DFT results

HSE06@PBE run on GeO8SiSnZr (Pm), N_O (next to 2 Ge and 1 Sn), doped with 6.25% nitrogen finished: calculated widest gap near the Fermi level = 2.914 eV, calculated gap between filled and empty levels = 2.914 eV, net spin moment of the cell = 1 μB, largest spin moment on one atom = 0.311 μB
rev-vdW-DF2 run on Hf3SSe5 (R3), 2D sheet, thickness of 2 layers finished: electron affinity = 5.24 eV
DFT-PBEsol run on N2ScTi (R-3m), v_N×, 28-atom supercell, elemental reference states finished: formation energy = 3.54 eV
PBE+D3(BJ) run on rhombohedral bismuth selenide (R-3m) finished: formation energy = -0.40 eV per atom; vs measured: formation enthalpy -33.5 kcal/mol (298 K, high-temperature calorimetry)
DFT-r2SCAN run on strontium fluoride (SrF2), (111) slab, ~10 Å thick finished: calculated smallest direct gap = 7.357 eV
AM05 run on zinc blende GeSi, (110) slab, d_slab = 5.9 Å, hydrogen termination finished: electron affinity = 2.99 eV
PBE+D3(BJ) run on arsenic triselenide (As2Se3) (P2_1/c), 2D sheet, thickness of 3 layers finished: electron effective mass = 0.61 electron masses
DFT-PBEsol run on Co3F8Li4O (Cm), Fe_Co (site 2 of 3), 1 out of 9 finished: substitution energy = -0.65 eV
DFT-r2SCAN run on AsNbP (C2/m), As_Nb×, 36-atom supercell finished: density of states within about 0.4 eV of the Fermi level = 0.228 states/eV per atom
DFT (LDA) run on Nb5S8 (C2/m), 2D sheet, thickness of 2 layers finished: density of states within about 0.2 eV of the Fermi level = 0.338 states/eV per atom
MACE-MPA-0 (machine-learned potential) run on AsSbSrZn2 (P3m1), (11-20) slab, slab thickness = 8.7 Å finished: surface energy = 0.50 J/m²
r2SCAN+rVV10 run on copper (Cu), (001) slab, ~14 Å thick finished: work function = 4.65 eV
DFT (LDA) run on GeN8Si5 (Pm), v_N× (site 5 of 8), 28-atom supercell finished: calculated widest gap near the Fermi level = 1.385 eV, calculated gap between filled and empty levels = 0.000 eV
r2SCAN+D3(BJ) run on α-BeCl2 (Ibam), Te substituting for Cl, 25% Te finished: calculated widest gap near the Fermi level = 3.594 eV, calculated gap between filled and empty levels = 1.152 eV
DFT (LDA) run on MoS4W (Cm), 2D sheet, 1-layer (remark: doubtful) finished: electron effective mass = 0.44 electron masses
DFT-PBEsol run on Se4Tl3V (I-43m) finished: lattice constant a = 7.659 Å
DFT-PBE run on Ga4Al2N5P (P3m1) finished: density of states within about 0.4 eV of the Fermi level = 0.049 states/eV per atom
DFT-PBEsol run on CoMoTa2 (Fm-3m), (110) slab, slab thickness = 4.4 Å finished: density of states within about 0.2 eV of the Fermi level = 1.345 states/eV per atom
DFT-PBEsol run on Cu3Au-type Pt3Sc finished: density of states within about 0.4 eV of the Fermi level = 0.599 states/eV per atom
WC run on CoFe (Cmmm) finished: magnetic moment = 2.11 μB per atom; vs measured: CoFe (ordered CsCl type, Pm-3m): saturation moment per atom 2.5 μB (298 K, atomically ordered, approximate value)
DFT-PBEsol run on FeNi2Pt (Pmmm), (110) slab, slab thickness = 8.4 Å finished: density of states within about 0.2 eV of the Fermi level = 1.083 states/eV per atom, spin polarisation near the Fermi level = -61.40 %, largest spin moment on one atom = 2.957 μB
PBE+D3(BJ) run on 1T-HfSe2 (P-3m1), sheet, 3 layers finished: mean distance to the nearest neighbour = 2.672 Å, height between the outermost atoms = 15.36 Å, mean spacing of the layers = 6.092 Å
WC run on scandium nitride (ScN), (001) slab, approx. thickness 11 Å, Ti instead of the outermost Sc finished: density of states within about 0.2 eV of the Fermi level = 0.305 states/eV per atom
HSE06@PBE run on CsKH2F4 (I422), (100) surface, 5.9 Å film (remark: doubtful: the cells may differ in a second way, such as a distortion that only some of them made, so their differences needn't come from the stated change) finished: ionization energy = 9.54 eV
DFT-PBEsol run on AlInN4Sc2 (R-3m), (11-20) slab, slab thickness = 6.3 Å finished: ionization energy = 4.20 eV
DFT-PBE run on tetragonal lanthanum oxychloride, (100) slab, slab thickness = 8.1 Å (remark: doubtful: it includes the strain energy of another functional's geometry) finished: surface energy = 0.70 J/m²
DFT-r2SCAN run on Pd6GeSi2 (P-62m), (10-10) surface, 22.7 Å film finished: work function = 4.67 eV
DFT (LDA) run on Al4As2BSb3 (Cm) (remark: doubtful: it includes the strain energy of another functional's geometry) finished: energy of mixing from Al4BSb5 and Al4BAs5 in the Imm2 structure = 0.341 meV/atom
DFT (LDA) run on cobalt monoboride (CoB) (Pnma), (001) slab, slab thickness = 3.9 Å finished: density of states within about 0.2 eV of the Fermi level = 1.124 states/eV per atom
PBE+D3(BJ) run on tetradymite-type Sb2SeTe2 (R-3m), sheet, 1 layer finished: calculated smallest direct gap = 0.936 eV; vs measured: bulk Sb2SeTe2 (R-3m): band gap 0.34 eV (296 K, optical transmission)
DFT-PBE run on diamond-cubic germanium finished: volume = 24.0 Å³ per atom; vs measured: volume 22.64 Å³/atom (298 K, diffraction)
DFT-PBEsol run on NaLiS2 (C2/m), (010) surface, 6.9 Å film finished: mean distance to the nearest neighbour = 2.389 Å, distance between the film's outermost nuclei = 4.675 Å, shortest distance between two atoms = 2.131 Å